Computed values

formula & space group & case & functional & remark & result & measured \\
\hline
kesterite CZGeS & - & - & r²SCAN0 & - & calculated largest energy gap near the Fermi level 2.814 eV; calculated energy separation between the highest filled and lowest empty states 2.814 eV & band gap = 2.25 eV (single crystal, spectroscopic ellipsometry at room temperature) \\
fergusonite lutetium orthotantalate & C2/c & Ag_{Lu}, 12.5% Ag doping & HSE06 & - & calculated largest energy gap near the Fermi level 3.855 eV; calculated energy separation between the highest filled and lowest empty states 1.535 eV & - \\
orthorhombic strontium tin oxide (SrSnO3) & Imma & - & HISS & - & calculated largest energy gap near the Fermi level 4.828 eV; calculated energy separation between the highest filled and lowest empty states 4.828 eV & SrSnO3 (perovskite, Pnma): optical gap = 4.06 eV \\
orthorhombic ordered GaP0.75As0.25 & P222_1 & V_{Ga}^{0} (next to 2 As and 2 P), 32-atom supercell & r2SCAN & - & calculated largest energy gap near the Fermi level 1.401 eV; calculated energy separation between the highest filled and lowest empty states 0.000 eV & GaP0.75As0.25 (alloy, F-43m): band gap = 2.12 eV (300 K, indirect, single-crystal epitaxial film, optical measurement) \\
rhombohedral cadmium carbodiimide (CdCN2) & R-3m & Ga_{Cd}, 6.25% Ga doping & HSE06 & - & calculated largest energy gap near the Fermi level 3.233 eV; calculated energy separation between the highest filled and lowest empty states 0.000 eV & - \\
rhombohedral calcium titanium trioxide (CaTiO3) & R-3 & - & HISS & - & calculated largest energy gap near the Fermi level 6.287 eV; calculated energy separation between the highest filled and lowest empty states 6.287 eV & CaTiO3 (Pnma): band gap = 3.4 eV \\
LuO2 & C2/m & Ti substituting for Lu, 1 in 8 & optB88-vdW & - & calculated largest energy gap near the Fermi level 0.801 eV; calculated energy separation between the highest filled and lowest empty states 0.000 eV & - \\
triclinic CaGe2O5 & - & Mo_{Ge} (site 2 of 3), substitution level 1/12 & DD-r²SCANH & - & calculated largest energy gap near the Fermi level 3.908 eV; calculated energy separation between the highest filled and lowest empty states 3.908 eV; net spin magnetic moment per cell 2 μB; largest local spin magnetic moment μ_spin 1.233 μB & - \\
monoclinic O8P2ScV & C2/m & neutral vanadium self-interstitial, 36-atom supercell & HSE06 & - & calculated largest energy gap near the Fermi level 1.990 eV; calculated energy separation between the highest filled and lowest empty states 0.195 eV; net spin magnetic moment per cell 11 μB; largest local spin magnetic moment μ_spin 2.341 μB & - \\
tetragonal tristrontium aluminate (Sr3Al2O6) & I4/mmm & P_{O} (next to 2 Al), substitution level 1/24 & HSE06 & - & calculated largest energy gap near the Fermi level 1.973 eV; calculated energy separation between the highest filled and lowest empty states 1.973 eV; net spin magnetic moment per cell 1 μB; largest local spin magnetic moment μ_spin 0.440 μB & undoped Sr3Al2O6 (Pa-3): band gap = 6.3 eV \\
LuF3 & Pm-3m & - & r²SCAN0 & - & calculated largest energy gap near the Fermi level 10.12 eV; calculated energy separation between the highest filled and lowest empty states 10.12 eV & - \\
antifluorite magnesium methanide & - & Pd_{Mg}, 3.85% Pd doping & PBEsol & doubtful: the moment doesn't fit the electron count, so bands are partly filled on this k-mesh & calculated largest energy gap near the Fermi level 0.819 eV; calculated energy separation between the highest filled and lowest empty states 0.000 eV & - \\
tetragonal CdF6MgRb2 & P4/mmm & Cl_{F} (next to 2 Cd), substitution level 1/18 & r²SCANh & - & calculated largest energy gap near the Fermi level 6.146 eV; calculated energy separation between the highest filled and lowest empty states 6.146 eV & - \\
orthorhombic Al2Ga3InN6 & Pmm2 & C_{N} (site 2 of 4), substitution level 1/12 & HSE06 & doubtful: the moment doesn't fit the electron count, so bands are partly filled on this k-mesh & calculated largest energy gap near the Fermi level 1.879 eV; calculated energy separation between the highest filled and lowest empty states 0.000 eV; net spin magnetic moment per cell 0.778 μB; largest local spin magnetic moment μ_spin 0.218 μB & - \\
γ-tellurium(IV) oxide & - & P_{O} (next to 1 Te), 6.25% P doping & HSE06 & doubtful & calculated largest energy gap near the Fermi level 1.660 eV & undoped TeO2 (amorphous): optical gap = 3.44 eV \\
monoclinic AlGa6N7 & Cm & Ga_{N}^{0} (site 2 of 7), 28-atom supercell & HSE06 & doubtful: the moment doesn't fit the electron count, so bands are partly filled on this k-mesh & calculated largest energy gap near the Fermi level 1.363 eV; calculated energy separation between the highest filled and lowest empty states 0.000 eV; net spin magnetic moment per cell 1 μB; largest local spin magnetic moment μ_spin 0.167 μB & - \\
Ag2SnSTe2 & Cm & Se substituting for Te, 1 in 12 & revPBE0 & doubtful & calculated largest energy gap near the Fermi level 1.349 eV; calculated energy separation between the highest filled and lowest empty states 1.349 eV & - \\
triclinic ordered PbS0.625Se0.375 & P-1 & Se_{i}^{0}, 32-atom supercell & SOGGA11 & - & calculated largest energy gap near the Fermi level 0.262 eV; calculated energy separation between the highest filled and lowest empty states 0.262 eV & - \\
Cd4Hg3Te7 & Cm & S substituting for Te (site 1 of 7), 1 in 21 & HISS & - & calculated largest energy gap near the Fermi level 0.936 eV; calculated energy separation between the highest filled and lowest empty states 0.936 eV & - \\
rhombohedral AISe (AgInSe2) & R-3m & Pb_{Ag}, 14.3% Pb doping & HSE06 & - & calculated largest energy gap near the Fermi level 0.876 eV; calculated energy separation between the highest filled and lowest empty states 0.000 eV & undoped AgInSe2 (I-42d): band gap = 1.18 eV \\
monoclinic MnO3Sc & P2_1/c & S_{O} (site 1 of 3), substitution level 1/24 & r²SCAN0 & not the ground state & calculated largest energy gap near the Fermi level 3.276 eV; calculated energy separation between the highest filled and lowest empty states 3.276 eV; net spin magnetic moment per cell 32 μB; largest local spin magnetic moment μ_spin 3.844 μB & - \\
rhombohedral MgS5SeZn5 & R3m & - & PBEsol & - & calculated largest energy gap near the Fermi level 1.572 eV; calculated energy separation between the highest filled and lowest empty states 1.572 eV & - \\
Se8Sn3Te & - & I_{Se} (next to 3 Sn) in a sheet, substitution level 1/24 & HSE06 & - & calculated largest energy gap near the Fermi level 0.777 eV; calculated energy separation between the highest filled and lowest empty states 0.000 eV & - \\
NaH4O2I & P-1 & Se substituting for I, 1 in 6 & PBEsol & - & calculated largest energy gap near the Fermi level 2.338 eV; calculated energy separation between the highest filled and lowest empty states 0.630 eV & - \\
rhombohedral Bi2GeTe4 & R-3m & Hg_{Bi}, 12.5% Hg doping & rVV10 & - & calculated largest energy gap near the Fermi level 0.503 eV; calculated energy separation between the highest filled and lowest empty states 0.000 eV & undoped Bi2GeTe4 (R-3m): band gap = 0.2 eV \\
monoclinic Al3As6BIn2 & Cm & V_{In}^{0} (site 2 of 2), 36-atom supercell & TASK & - & calculated largest energy gap near the Fermi level 0.901 eV; calculated energy separation between the highest filled and lowest empty states 0.000 eV & - \\
CuPN2 & I-42d & Pb substituting for P, 1 in 8 & PBEsol+D3(BJ) & - & calculated largest energy gap near the Fermi level 0.791 eV; calculated energy separation between the highest filled and lowest empty states 0.000 eV & - \\
orthorhombic Ca3N3V & Cmcm & Cd_{V}, substitution level 1/4 & HISS & - & calculated largest energy gap near the Fermi level 1.024 eV; calculated energy separation between the highest filled and lowest empty states 1.024 eV; net spin magnetic moment per cell 1 μB; largest local spin magnetic moment μ_spin 0.511 μB & - \\
AuCoF6 & - & two-dimensional structure & HSEsol & - & calculated largest energy gap near the Fermi level 3.358 eV; calculated energy separation between the highest filled and lowest empty states 3.358 eV; largest local spin magnetic moment μ_spin 3.125 μB & - \\
rhombohedral Cd3O7Zn4 & R3m & V_{Cd}^{0} (site 2 of 3), 42-atom supercell & HSE06 & - & calculated largest energy gap near the Fermi level 0.308 eV; calculated energy separation between the highest filled and lowest empty states 0.000 eV; largest local spin magnetic moment μ_spin 0.651 μB & - \\
monoclinic Ga4O7Sr & C2/c & S_{O} (site 1 of 4), substitution level 1/14 & HSE06 & - & calculated largest energy gap near the Fermi level 3.083 eV; calculated energy separation between the highest filled and lowest empty states 3.083 eV & - \\
orthorhombic indium orthovanadate (InVO4) & Cmcm & Pd_{V}, substitution level 1/6 & GW (G0W0 from r²SCAN) & - & calculated largest energy gap near the Fermi level 2.193 eV; calculated energy separation between the highest filled and lowest empty states 2.193 eV & - \\